With PBEsol, we obtain for LaY2Si (R-3m) a V/N of 29 Å³ per atom.
Calculations on SrCu4P3 (P4/mmm) with r2SCAN yield an intrinsic resistivity at 300 K of 21 micro-ohm cm.
With HSE06, we obtain for LiZnVO4 (R3) a calculated lowest direct bandgap of 5.08 eV.
With PBEsol, quasi-harmonic to first order, we obtain for CaIrSi3 (I4mm) an average linear thermal expansion coefficient at 300 K (PBEsol) of 9.6 10⁻⁶/K, a linear thermal expansivity α averaged from 300 K to 1000 K using the PBEsol functional of 10.5 10⁻⁶/K and an average Grüneisen parameter at 300 K (PBEsol) of 1.52.
Calculations on Y2CI2 (R-3m) with r2SCAN+rVV10 yield a magnetic moment of 0.0 μ_B/atom.
With r2SCAN, we obtain for RbCd(CO3)F (P-6m2) a heat of formation of -1.9 eV per atom.
With r2SCAN, we obtain for CaPt2O4 (P4_2/mmc) an intermediate principal plasma energy normalized to the largest of 1, a mean interband contribution to Im ε between 800 and 2500 nm of 19.5, a volume-normalized absorption cross-section of a small spherical particle in water, averaged over λ = 700–1350 nm of 12.7 μm² per μm³ and a volume-normalized absorption cross-section of a small spherical particle in water, averaged over λ = 400–700 nm of 34.6 μm² per μm³.
With r2SCAN, we obtain for ordered AcHg0.5Cd0.5InGa2 (P-4m2) a heat of formation of -0.5 eV per atom.
With r2SCAN, we obtain for Ti3SnC2 (R3m) a V/N of 13 Å³ per atom.
Measurements on CdSiAs2 (I-42d) find a band gap of 1.52 eV (chalcopyrite, 300 K, direct, undoped). With an optimally tuned hybrid with spin-orbit coupling, we obtain for chalcopyrite CdSiAs2 (I-42d) a calculated bandgap of 1.4 eV.
With r2SCAN, we obtain for TaCo2P3 (P-6m2) a magnetic moment of 0.0 μ_B/atom.
Measurements on Ca2PdGe3 (P6/mmm) find a volume of 21.82 Å³/atom (diffraction). Calculations on Ca2PdGe3 (P6/mmm) with r2SCAN yield a V/N of 22 Å³ per atom.
Calculations on Ni3In2Se2 (R-3m) with r2SCAN yield a heat of formation of -0.4 eV per atom.
With PBEsol, we obtain for Zr5CuSb3 (P6_3/mcm) an average linear CTE at 300 K from full quasi-harmonic PBEsol calculations of 9.6 10⁻⁶/K and a PBEsol percentage of the other modes' thermal expansion cancelled at 300 K by phonons that stiffen on expansion of 0.0 %.
As measured, Ca2RuH6 (Fm-3m) has a density of 3.32 g/cm³ (fluorite-type metal lattice). Calculations on Ca2RuH6 (Fm-3m) with r2SCAN yield a calculated density of 3.36 g/cm^3 and an energy relative to competing phases of -266 meV/atom.
With r2SCAN, we obtain for RhCdH3 (Pm-3m) a heat of formation of 0.0 eV per atom.